First-principles data

1. B2 nickel monoaluminide (Pm-3m), at 8 GPa: EAM (force field) mean atomic volume 10.9 Å^3/atom; vs measured: NiAl (Pm-3m) at ambient pressure: volume 11.96 Å³/atom (diffraction)
2. η-AuSn4 (Ccce), +1.5% biaxial strain in the (010) plane: GGA-PBEsol mean atomic volume 25.2 Å^3/atom; vs measured: unstrained AuSn4 (Aea2): volume 24.84 Å³/atom (diffraction)
3. TiHfCN (R3m): GGA-PBE mean atomic volume 11.1 Å^3/atom
4. Cd3ZnS4 (P-43m), at 1.5 GPa: PET-MAD-S 1.6 (machine-learned potential) mean atomic volume 23.2 Å^3/atom
5. SnGe4Si7 (Cm): GGA-PBE mean atomic volume 22.6 Å^3/atom
6. GeSnO3 (Amm2), at 5 GPa: PET-OMat-S (machine-learned potential) mean atomic volume 13.3 Å^3/atom
7. Dy3FeGe2 (Pnma): GGA-PBE mean atomic volume 22.3 Å^3/atom
8. Ba2ZnBi2 (Ibam): PBE+D3(BJ) mean atomic volume 37.9 Å^3/atom; vs measured: volume 36.96 Å³/atom (200 K, diffraction)